Benchmark for Ba2InSbTe5 (Pnma)

### Volume
| source | value | notes |
|---|---|---|
| r²SCAN | 37.12 Å³/atom | calculated |
| r2SCANh | 36.96 Å³/atom | calculated |
| r2SCAN+rVV10 | 36.16 Å³/atom | calculated |
| lab | 35.34 Å³/atom | 153 K, diffraction |